Compound & Space group & Case & Theory & Remark & Result & experiment \\
\hline
potassium iodide & Fm-3m, no. 225 & - & MS2 & - & TO phonon at Γ 98.6 cm⁻¹ & zone-centre TO phonon = 100 cm⁻¹ (Raman scattering) \\
ilmenite (iron(II) titanate) & - & - & MS2 & - & magnetic moment 0.0 μB per atom & - \\
monoclinic arsenic telluride & - & - & PBE+D3 & - & elastic constant C33 53.6 GPa; elastic constant C44 50.0 GPa; elastic constant C66 19.5 GPa & - \\
hauerite (manganese disulfide) & - & - & rVV10 & - & bulk modulus 130 GPa & bulk modulus = 76 GPa (hauerite, static compression) \\
c-boron arsenide & - & - & PBE+D3 & - & lattice constant a 4.764 Å & a = 4.78 Å (zincblende, 298 K) \\
double perovskite Ba2CoWO6 & - & - & HSE06+D3 & - & spin moment of Co 2.65 μB & ordered moment = 2 μB (cubic double perovskite, rock-salt ordered, powder, for Co, 2 K, neutron diffraction) \\
BGSe & Pc, no. 7 & on the r2SCAN+rVV10 structure & CAM-B3LYP & - & calculated least direct gap 5.14 eV & band gap = 2.91 eV (80 K) \\
zinc-blende ZnS & F-43m & - & BEEF-vdW, with its ensemble's spread & - & formation energy -0.8 eV per atom & formation enthalpy = -206 kJ/mol, or -1.068 eV/atom (zincblende, 298.15 K) \\
monoclinic zinc tungstate & - & - & HSE06+D3 & the highest of several in any direction & LO phonon at Γ 938 cm⁻¹ & - \\
Sc3CrO6 & R-3 & - & rev-vdW-DF2 & without LO-TO splitting & highest zone-center phonon 674 cm⁻¹ & - \\
fluorite-type SrCl2 & Fm-3m & - & r²SCAN+D3 & of the electrons alone, at long wavelengths & refractive index 1.67; birefringence 0.000 & refractive index = 1.65 (at 589 nm) \\
zinc manganite & I4_1/amd, no. 141 & - & revPBE & the highest of several in any direction & LO phonon at Γ 658 cm⁻¹ & - \\